First-principles data

BiScSSeTe, isolated sheet
functional: DFT (PBE)
electron effective mass: 0.39 m_e

Al5PAs4 [R3m], (11-20) surface, 8.0 Å film
functional: PET-OMat-S (machine-learned potential)
surface energy: 0.7 J/m2

rhombohedral CrVCSi [R3m], Ta on the vanadium site, 14.3% Ta
functional: DFT (PBEsol)
density of states within about 0.4 eV of the Fermi level: 0.800 states/eV per atom
net spin moment of the cell: 0.066 μB
largest spin moment on one atom: 0.021 μB

cubic Cu₃Pt [Pm3̄m]
functional: DFT (PBE)
formation energy: -0.1 eV/atom
observed: formation enthalpy = -43.2 kJ/mol